First-principles data

We ran GGA-PBEsol on a (010)-oriented surface of monoclinic Ga₂AlPAs₂ (Cm, no. 8) (7.9 Å film) and found that its surface energy γ is 0.8 J/m2.
When a (110)-oriented surface of orthorhombic CoNiAl₂ (Pmm2, no. 25) (6.5 Å film) is calculated with PET-OMat-S (machine-learned potential), the surface energy γ is 1.3 J/m2.
When a (110)-oriented surface of B2 IrAl (8.5 Å film) is calculated with GGA-PBEsol, the mean nearest-neighbour distance is 2.541 Å, the slab thickness between the outermost nuclei is 6.567 Å and the minimum atomic pair distance r_min is 2.499 Å.
We ran r²SCAN+rVV10 on a (101̄0)-oriented surface of rhombohedral TiNbC₂ (R3̄m, no. 166) (5.4 Å film) and found that its average DOS within approximately ±0.2 eV of the Fermi level is 0.605 states/eV per atom.
Measurements on Al0.5In0.5N (alloy, wurtzite, P63mc) find an optical gap of 2.56 eV (film, sputtered on sapphire, degenerate n-type 10^20-10^21 cm-3, Burstein-Moss shifted). When InAlN2 (I-42d) is calculated with HSE06@PBE, the calculated direct band gap is 2.504 eV.
When a neutral vacancy on the Sc sublattice (site 2 of 2) in monoclinic Y₂Sc₃N₅ (C2/m, no. 12) (30-atom cell) is calculated with GGA-PBE, the average outward relaxation of the first-neighbor shell around the defect is 0.207 Å and the largest atomic shift in the host crystal is 0.256 Å.
When a (0001)-oriented surface of rhombohedral Ga₁₃C₂ (R3̄m, no. 166) (11.9 Å film) is calculated with GGA-PBEsol, the mean nearest-neighbour distance is 2.162 Å, the slab thickness between the outermost nuclei is 10.54 Å and the minimum atomic pair distance r_min is 1.929 Å.
When a (112̄0)-oriented surface of rhombohedral Mg₂SSe (R3̄m, no. 166) (3.8 Å film) is calculated with r²SCAN, the EA is 3.2 eV.
When a (100)-oriented surface of orthorhombic PtNiSi₂ (Pmn2₁, no. 31) (5.2 Å film) is calculated with r²SCAN+rVV10, the average DOS within approximately ±0.2 eV of the Fermi level is 0.419 states/eV per atom.
When trigonal GaAlP₂ (P3m1, no. 156) is calculated with GGA-PBEsol, the V/N is 20 Å^3/atom.
When trigonal AlGa₇N₈ (P3m1, no. 156) is calculated with GGA-PBEsol, the mass per unit volume is 5.787 g/cc, the mean nearest-neighbour distance is 1.927 Å, the lattice parameter a is 6.344 Å, the c lattice constant is 5.163 Å, the average bond length from Ga to its 4 closest atoms is 1.946 Å and the average bond length from Al to its 4 closest atoms is 1.899 Å.
We ran GGA-PBE on rhombohedral BeSnAs₂ (R3m, no. 160) and found that its lattice parameter a is 4.006 Å and its c lattice constant is 19.81 Å.
When a sheet of WS2 (P63/mmc) (2 layers) is calculated with GGA-PBE, the electron band mass is 0.60 m₀.
When a sheet of BP (P63/mmc) (3 layers) is calculated with HSEsol, the EA is 5.0 eV.
Experiment gives Cu2MnGeS4 (Pmn21) an ordered moment of 4.3 μB (for Mn, neutron diffraction). We ran GGA-PBE on wurtzstannite Cu₂MnGeS₄ and found that its maximum site-projected spin moment is 4.151 Bohr magnetons.
We ran AM05 on a neutral native Pd interstitial in NiAs-type PdTe (32-atom cell, Pd-rich) (remark: doubtful: it includes the strain energy of another functional's geometry) and found that its formation energy E_f is 0.5 eV.
When Te substituting for S (site 2 of 4) in InGa3S4 (P3m1) (1 in 16) is calculated with r²SCAN+D3(BJ), the lattice parameter a is 3.675 Å, the c lattice constant is 15.91 Å, the average distance from the dopant site to its 3 nearest neighbors is 2.601 Å and the relative change in volume per atom is 3.159 %.
When cubic BaSrNb₂O₆ (Fm3̄m, no. 225) is calculated with GGA-PBE, the lattice parameter a is 8.193 Å.
When a (010)-oriented surface of orthorhombic Sc₄InN₅ (Immm, no. 71) (9.1 Å film) is calculated with rev-vdW-DF2, the EA is 3.5 eV.
When a substitutional Ga impurity at the Cu site (8-fold site) in orthorhombic Cu₂SeTe (Pmm2, no. 25) (1 in 16) is calculated with r²SCAN (remark: doubtful: it includes the strain energy of another functional's geometry), the energy of substitution is -0.8 eV.
When a (111)-oriented surface of diamond-cubic Ge (Fd3̄m, no. 227) (16.4 Å film, hydrogen-capped) is calculated with GGA-PBEsol, the calculated direct band gap is 0.272 eV.
We ran rev-vdW-DF2 on the (11-20) surface of Si2CGe (P3m1) (7.0 Å film) and found that its VBM depth below vacuum is 4.9 eV.
We ran HSE on orthorhombic TiRuO₄ (Cmmm, no. 65) and found that its calculated bandgap is 0.0 eV.
When TaNbO5 (P-1) is calculated with GGA-PBEsol, the formation energy from the elements is -2.8 eV per atom.
We ran PBE+D3(BJ) on monoclinic ZrSnSe₄ (P2/m, no. 10) and found that its average spacing between adjacent layers is 5.960 Å.
We ran GGA-PBEsol on the (100) surface of RuNi3 (Pmmn) (4.1 Å film) and found that its surface energy γ is 2.3 J/m2.
We ran GGA-PBEsol on the (100) surface of ScAg2 (I4/mmm) (5.4 Å film) and found that its calculated bandgap is 0.0 eV.
We ran GFN1-xTB (tight binding) on a neutral vacancy on the Nb sublattice in trigonal NbMoS₂Se₂ (P3m1, no. 156) (24-atom cell) (remark: doubtful: it relaxed to a cell whose proportions differ from the given one's by over 8%) and found that its average DOS within approximately ±0.4 eV of the Fermi level is 0.478 states/eV per atom.
We ran GGA-PBE on xenotime-type ScAsO₄ and found that its V/N is 12 Å^3/atom.
When a sheet of monoclinic Mo₅Se₇Te₃ (Cm, no. 8) (1 layer) is calculated with PBE+D3(BJ), the mean nearest-neighbour distance is 2.565 Å, the distance between the outermost atomic planes is 3.601 Å, the lattice parameter a is 3.344 Å and the unit-cell edge length b is 28.89 Å.
We ran GGA-PBE on a (110) film of GaSb (about 9 Å thick, with P for the outermost Sb) and found that its VBM depth below vacuum is 4.9 eV.
When S substituting for Cl in a sheet of CdCl2 (1 in 24) is calculated with GGA-PBEsol, the energy of substitution is 2.7 eV.